formula, symmetry, system, method, remark, electron affinity (EA) [eV], observed
BiCoTi, "F4̄3m, no. 216", "(110)-oriented surface, 4.2 Å film", r²SCAN, -, 3.95, -
LuCsS₂, "R3̄m, no. 166", "(112̄0)-oriented surface, 4.0 Å film", r²SCAN, -, 1.82, -
beta-CdH₂O₂, -, "2D sheet, 4 layers", HSE06@PBE, -, 2.08, -
BP, "P6₃/mmc, no. 194", "2D sheet, 2 layers", rev-vdW-DF2, -, 4.92, -
4H-SnS₂, "P6₃mc, no. 186", "2D sheet, 4 layers", SCAN, -, 5.39, "SnS2 (P-3m1): electron affinity = 4.16 eV (single crystal, 300 K, slight surface contamination, possible band bending, XPS and IPES)"
WNbS₄, "Pm, no. 6", "2D sheet, 1 layer", PBE+D3(BJ), -, 5.77, -
β-HgS, F-43m, "(110) surface, 10.4 Å film", PBEsol, -, 5.03, -
zincblende Si₀.₅Ge₀.₅, -, "(110)-oriented surface, 11.9 Å film, hydrogen-capped", LDA, -, 3.68, -
Sn₃Ge₅S₄Se₄, "Pm, no. 6", "2D sheet, 1 layer", rev-vdW-DF2, doubtful, 4.12, -
niningerite (MgS), -, "(110)-oriented surface, 11.0 Å film", HSE06@PBE, -, 3.00, -
wurtzite ZnS, "P6₃mc, no. 186", "(112̄0)-oriented surface, 3.8 Å film", PBE, -, 3.20, "ZnS (cubic, F-43m): electron affinity = 3.9 eV (298 K)"
MgGeN2, P3m1, "(11-20) surface, 8.0 Å film", HSE06, -, 3.74, -
BiSbSeTe2, R3m, "sheet, 2 layers", LDA, doubtful, 4.78, -
corundum-type In2O3, R-3c, "(0001) surface, 9.7 Å film", PBEsol, -, 5.17, In2O3 (Ia-3): electron affinity = 4.5 eV
Al2PSb, Cm, "(010) surface, 10.4 Å film", HSE06@PBE, -, 4.23, -
γ-TaNO, -, "(001)-oriented surface, 6.4 Å film", PBEsol, -, 4.18, -
Bi₂Sb₂S₃Te₃, -, 2D sheet, r²SCAN, -, 4.74, -
ordered Sn₀.₅Si₀.₅O₂, "C222₁, no. 20", "(110)-oriented surface, 5.1 Å film", r2SCAN+D3(BJ), -, 5.25, -
ordered Sn₀.₅Ge₀.₅, "R3̄m, no. 166", "(112̄0)-oriented surface, 6.6 Å film, hydrogen-capped", PBE, -, 3.96, -
t-ZrO₂, -, "(100)-oriented surface, 7.2 Å film", PBEsol, -, 2.59, ZrO2 (phase not stated): electron affinity = 2.4 eV
InTeI, "P2₁/c, no. 14", "2D sheet, 1 layer", HSE06@PBE, -, 4.22, -
InGaSe2, -, "neutral In-on-Ga antisite in a sheet, 48-atom cell", PBEsol, doubtful, 3.65, -
ordered Hf₀.₄Zr₀.₆S₂, "C2/m, no. 12", "2D sheet, 1 layer", PBE+D3(BJ), -, 5.27, -
orthorhombic GeS, -, "2D sheet, 2 layers", rev-vdW-DF2, -, 3.71, GeS (Pnma): electron affinity = 4.11 eV (photoemission ionisation energy minus band gap)
ilmenite-type SnMgO₃, -, "(0001)-oriented surface, 18.6 Å film", PBE, -, 2.83, -
rutile CrO2, P42/mnm, "(001) surface, 7.3 Å film", PBE, -, 6.38, -
B1 CsI, -, "(110)-oriented surface, 8.1 Å film", LDA, -, 2.04, CsI (Pm-3m): electron affinity = 0.1 eV
Ag2Se, Cmcm, "(010) surface, 7.8 Å film", PBEsol, -, 4.20, -
BiSbS3, R3m, "sheet, 1 layer", LDA, doubtful, 5.50, -
orthorhombic ZnSiN₂, -, "(010)-oriented surface, 6.3 Å film", PBE+D3(BJ), -, 3.56, -
WMoTe4, Cm, "sheet, 4 layers", PBE+D3(BJ), doubtful, 3.93, -
GeSi₂, "C2/m, no. 12", "(001)-oriented surface, 4.5 Å film, hydrogen-capped", HSE06@PBE, -, 2.98, -